First-principles data

According to r2SCAN, wurtzite ZnSe (remark: without LO-TO splitting) has an ω_max(Γ) of 214 cm-1. In the lab, ZnSe (zinc blende, F-43m) shows a highest zone-centre phonon of 205 cm⁻¹ (powder, 300 K, Raman scattering).

According to SevenNet-l3i5 (machine-learned potential), Bi2FeNiO6 (space group R3) (remark: without LO-TO splitting) has an ω_max(Γ) of 466 cm-1.

At the SevenNet-0 (machine-learned potential) level, L10 FePt ((001) biaxial strain, ε = +1%) (remark: without LO-TO splitting) shows an ω_max(Γ) of 143 cm-1.

According to PET-OMAD-S (machine-learned potential), ordered AlP0.4As0.4Sb0.2 (space group R3m, #160) (remark: without LO-TO splitting) has an ω_max(Γ) of 440 cm-1.

According to SevenNet-l3i5 (machine-learned potential), layered hexagonal ScN (remark: without LO-TO splitting) has an ω_max(Γ) of 430 cm-1. Experimentally, ScN (Fm-3m) has a highest zone-centre phonon of 340.7 cm⁻¹ (film, spectroscopic ellipsometry).

At the PBEsol level, Al1 N3 Sc2 (space group P-3m1, #164) (+1% [1-100] uniaxial strain) (remark: without LO-TO splitting) shows an ω_max(Γ) of 694 cm-1.

At the r2SCAN+D3(BJ)-ATM level, Al3 As1 P2 (space group P3m1, #156) (-3.6% [0001] uniaxial strain) (remark: without LO-TO splitting) shows an ω_max(Γ) of 468 cm-1.

According to PBE+D3(BJ), S2 Sn1 (space group P4_2/nmc, #137) (remark: without LO-TO splitting) has an ω_max(Γ) of 373 cm-1. Experiment gives S2 Sn1 (P-3m1) a highest zone-centre phonon of 339 cm⁻¹ (single crystal, room-temperature far-infrared reflectivity).